crystal & space group & system & method & magnetization M [μB/atom] & expt. \\
\hline
intermetallic FeCo2Rh & Pnma & - & DFT-PBEsol & 1.5 & - \\
vanadium tungsten oxide (VW3O8) & Immm & -2.4% uniaxial strain parallel to [001] & DFT-HSE06 & 0.1 & - \\
titanium aluminum oxide (TiAlO3) & R-3 & +1.5% (0001) biaxial strain, out-of-plane dimension fixed & DFT-r2SCAN & 0.2 & - \\
H4FeO2Br2 & C2/m & spins up-down-up-down & DFT-r2SCAN & 0.0 & - \\
barium manganese oxide (Ba2MnO3) & P-3m1 & external pressure of 4 GPa & LDA+U & 0.8 & - \\
chromium gallium selenide (Cr2Ga2Se5) & P-3m1 & - & HSEsol & 0.9 & - \\
uranium diarsenide & Pnma & - & HSE12s & 0.7 & - \\
lithium chromium telluride (LiCrTe2) & P-3m1 & - & PBEsol+SOC & 0.8 & - \\
dicobalt boride & I4/mcm & external pressure of 2.5 GPa & DFT-HSE06 & 1.0 & Co2B (I4/mcm) at ambient pressure: saturation moment per atom = 0.507 μB (printed per 3d atom) \\
intermetallic Co3Ni & P-6m2 & +1% (0001) biaxial strain, out-of-plane dimension fixed & rSCAN & 1.5 & - \\
intermetallic NiCo6Al & P4/mmm & - & DFT-r2SCAN & 1.4 & - \\
intermetallic CoAu2In & Pmmm & - & HSE03 & 0.0 & - \\
lithium manganese chloride (Li2MnCl4) & I-42m & - & WC & 0.7 & - \\
cobalt metastannate & R-3 & - & TPSS & 0.6 & - \\
anti-ThCr2Si2-type Gd2BiO2 & - & [001], [100] shear strain component = +3% & DFT-r2SCAN & 2.8 & - \\
ScFe5 & P6/mmm & +1.5% shear strain between [1-100] and [11-20] & DFT-PBEsol & 1.4 & - \\
C12H10CuN12 & P-1 & +0.75% (001) biaxial strain & PBE0-1/3 & 0.0 & - \\
intermetallic FeRu2Ga & Fm-3m & external pressure of 6 GPa & DFT (LDA) & 0.7 & - \\
lithium strontium chromium oxide (Li2SrCrO4) & I-42m & - & DFT-HSE06 & 0.2 & - \\
intermetallic MnCr3Ga4 & P4/mmm & - & AM05 & 1.2 & - \\
calcite-type FeBO3 & R-3c & +2% uniaxial strain along [0001], other dimensions held & DFT-PBEsol & 0.0 & - \\
vanadium tetrafluoride & P21/c & magnetic moments reversed on every other (001) plane & TPSSh & 0.0 & - \\
vanadium niobium oxide (VNbO4) & C2/c & - & DFT-r2SCAN & 0.3 & - \\
strontium manganese gallium oxide (Sr2MnGa2O6) & R-3m & external pressure of 5 GPa & TASK & 0.3 & - \\
intermetallic MnFeCo2Pb2 & Pmc21 & - & DFT-r2SCAN & 1.5 & - \\
intermetallic FeCo3Pt & P21/m & external pressure of 4 GPa & DFT-r2SCAN & 1.8 & - \\
magnesium rhodium fluoride (MgRhF6) & P-3 & - & mBEEF & 0.1 & - \\
intermetallic MnFeNi4Ga2 & P4/mmm & - & AM05 & 0.9 & - \\
Gd2CN2O2 & P-3m1 & - & SCAN0 & 2.0 & - \\
dicalcium ruthenate & Cmce & external pressure of 12 GPa & DFT-r2SCAN & 0.3 & - \\
nickel zinc oxide (Ni4ZnO8) & R-3m & - & DFT-PBEsol & 0.1 & - \\
sodium chromium selenide (NaCrSe2) & P-3m1 & external pressure of 3 GPa & WC & 0.8 & NaCrSe2 (R-3m) at ambient pressure: saturation moment per atom = 0.75 μB (single crystal, in a saturating field, 2 K, SQUID magnetometry) \\